Computed values

Compound; Symmetry; expt.; Method; Remark; Result
monoclinic At2CsO6Rb; Pm; -; r2SCAN; -; "size of the Rb NMR quadrupolar coupling CQ 2.69 MHz; highest nuclear quadrupole resonance frequency of rubidium 1.55 MHz"
orthorhombic AlLa6Si2; Immm; -; r2SCAN; -; "hyperbolic bandwidth 0.00 eV; mean imaginary dielectric constant ε₂ due to interband transitions at wavelengths of 800 to 2500 nm 40"
tetragonal AsHfPt5; P4/mmm; -; r2SCAN; -; "small-sphere absorption in water over the 400–700 nm range 8.9 μm²/μm³; small-sphere absorption in water over the 700–1350 nm range 3.9 μm²/μm³"
monoclinic IrNi3Sb8; P2/m; -; r2SCAN; -; "average Bader charge of Ni -0.29 e; average Bader charge of Ir -0.91 e; average Bader charge of Sb 0.22 e"
BaSr2SnS4; Imma; -; r2SCAN + SOC; -; "SOC-induced valence-band spin splitting 0.00 meV; linear spin-splitting coefficient for holes 0.00 eV Å; conduction-band spin splitting 0.00 meV; SOC-induced spin-splitting parameter α (conduction band) 0.00 eV Å"
orthorhombic Ag6Al5Mg; Cmmm; -; r2SCAN; metallic, and in good metals electrons carry most of the heat; "bulk/shear modulus ratio 4.93; P-wave velocity VP 4.22 km s⁻¹; transverse sound velocity 1.69 km s⁻¹; average speed of sound 1.91 km s⁻¹; Debye temperature 223 K; amorphous limit of the lattice thermal conductivity 0.65 W/m·K"
C13H15ClO7; P1; -; r2SCAN+rVV10; -; "hole mass along the b-axis 2.0 m₀; hole effective mass at 7° from the a* axis 7.7 m₀"
triclinic HKO10P3Y; P-1; -; r2SCAN; -; "electron occupation of the 3p subshell per phosphorus atom 1.1; occupied P 3p band center relative to the valence band maximum -5.28 eV; electron occupation of the 2p subshell per oxygen atom 5.0; occupied O 2p band center relative to the valence band maximum -2.69 eV"
Ag4SnF10; I4/m; -; HSE06; -; calculated band-gap energy 0.31 eV
triclinic As2Bi3O10; P-1; -; r2SCAN; -; electron effective mass along [011] 9.3 m₀
triclinic C18H13BrN2O; P-1; -; r2SCAN+rVV10; -; "electron occupation of the 2p subshell per nitrogen atom 3.8; occupied N 2p band center relative to the valence band maximum -5.48 eV; electron occupation of the 4p subshell per bromine atom 5.0; occupied Br 4p band center relative to the valence band maximum -3.05 eV"
triclinic LiNp5S8; P1; -; r2SCAN; -; "size of the spin moment per neptunium atom with spin-orbit interaction included 3.53 Bohr magnetons; spin contribution to the total magnetic moment with SOC 19.37 μB per formula unit"
orthorhombic AcFe2O8Sr3; Amm2; -; r2SCAN+U; -; formation energy -2.71 eV/atom
tetragonal BaGe3Ru; I4mm; -; r2SCAN; -; "L* 78; redness (a*) 3; colour coordinate b* 15; CIELAB chroma C* 15"
hexagonal Ga3IrLa3Si2; P-62m; -; r2SCAN; -; "Fermi-level DOS projected onto La 5d orbitals (per eV per La atom) 0.43; Fermi-level DOS projected onto La 4f orbitals (per eV per La atom) 0.047; Fermi-level DOS projected onto Ir 5d orbitals (per eV per Ir atom) 0.17; Fermi-level DOS projected onto Ga 4s orbitals (per eV per Ga atom) 0.010; Fermi-level DOS projected onto Ga 4p orbitals (per eV per Ga atom) 0.15; Fermi-level DOS projected onto Si 3p orbitals (per eV per Si atom) 0.076"
monoclinic Se2V; C2/m; -; HSE06; -; calculated band-gap energy 0.00 eV
tetragonal Mn3Ge; I4/mmm; Mn3Ge (hexagonal kagome, antiferromagnetic, P63/mmc): bulk modulus 65.9 GPa (single crystal, 300 K, resonant ultrasound spectroscopy); r2SCAN; -; "normalized volume derivative of the magnetic moment, (V/M)(dM/dV) 1.15; bulk modulus under hydrostatic loading 120 GPa"
Sc2VB6; P6/mmm; -; r2SCAN; -; "Fermi-level DOS projected onto Sc 3d orbitals (per eV per Sc atom) 0.33; Fermi-level DOS projected onto V 3d orbitals (per eV per V atom) 0.41; Fermi-level DOS projected onto B 2p orbitals (per eV per B atom) 0.066"
tetragonal GeO; I4/m; -; r2SCAN+rVV10; -; Ge–O nearest-neighbor distance 1.93 Å
Fr5PdO2Se; P4/mmm; -; r2SCAN+rVV10; -; atomic volume 38.3 Å^3/atom
trigonal CrCmTeO6; P-31c; -; HSE06; -; "calculated minimum direct band gap 4.63 eV; calculated band-gap energy (incl. SOC) 3.96 eV"
tetragonal AgAs4Ni3Sr2; P-4m2; -; r2SCAN; -; "unscreened Drude plasma frequency ħω_p 3.76 eV; minimum unscreened plasma energy over polarizations 2.96 eV; lowest-energy plasmon 15.00 eV; plasmonic quality factor −ε1/ε2 at 633 nm 0.70; solar-weighted absorptance of an optically thick sample 44 %; VLT (10 nm film) 59 %"
tetragonal Au4Ge; P4/nbm; -; r2SCAN; -; calculated band-gap energy 0.00 eV
trigonal AlAuHfNi; P-3m1; -; r2SCAN; -; "ε2 at 0.5 eV excluding the intraband (Drude) term 27; ε2 at 0.75 eV excluding the intraband (Drude) term 22; ε2 at 1 eV excluding the intraband (Drude) term 31; ε2 at 1.25 eV excluding the intraband (Drude) term 22; ε2 at 1.5 eV excluding the intraband (Drude) term 18; ε2 at 2 eV excluding the intraband (Drude) term 16"
AgNiCrF6; P-31c; -; r2SCAN+U; -; "site-projected magnetic moment of Ni -1.75 Bohr magnetons; site-projected magnetic moment of Cr 2.42 Bohr magnetons"
YAlCO; R-3m; -; r2SCAN; -; "electron DOS effective mass 1.5 m₀; effective density of states for electrons at room temperature 4.8e+19 per cm³; energy distance from the lowest conduction band to the next 1.68 eV; valence-band hole effective mass 0.62 m₀; hole density-of-states effective mass 1.8 m₀; effective DOS Nv (T = 300 K) 6.1e+19 per cm³"
monoclinic Ga2Se3; C2/m; Ga2Se3 (phase not stated): cohesive energy 3.37 eV per atom (heats of formation); r2SCAN+rVV10; -; "hull distance 91 meV/atom; crystal binding energy relative to isolated atoms 3.44 eV/atom; crystallographic density Dx 4.99 g/cm^3"
CaFeAmO4; Cmc21; -; r2SCAN+U; -; "size of the spin moment per iron atom with spin-orbit interaction included 3.87 Bohr magnetons; size of the spin moment per americium atom with spin-orbit interaction included 5.16 Bohr magnetons; spin contribution to the total magnetic moment with SOC 5.84 μB per formula unit"
monoclinic Cu2O4Sm; C2/c; -; r2SCAN; 4f levels left out; "hull distance 0.0 meV/atom; crystallographic density Dx 7.18 g/cm^3; non-4f contribution to the total magnetic moment 0.00 μB per formula unit"
ScCu2Zn2Ga2; C2/m; -; r2SCAN; -; "average Bader charge of Sc 1.51 e; average Bader charge of Cu -0.24 e; average Bader charge of Zn 0.00 e; average Bader charge of Ga -0.51 e"
KBiCuCl6; C2; -; r2SCAN+U+rVV10; -; "Vzz(K) -0.42 ×10²¹ V/m²; ηQ(K) 0.61; size of the K NMR quadrupolar coupling CQ 0.615 MHz; highest nuclear quadrupole resonance frequency of potassium 0.326 MHz; Vzz(Bi) 16.5 ×10²¹ V/m²; ηQ(Bi) 0.38"
tetragonal Al3Mn2V; P4mm; -; r2SCAN; -; "average volume of vanadium atoms by Bader partitioning 12.5 Å^3; average volume of manganese atoms by Bader partitioning 16.4 Å^3; average volume of aluminum atoms by Bader partitioning 13.2 Å^3"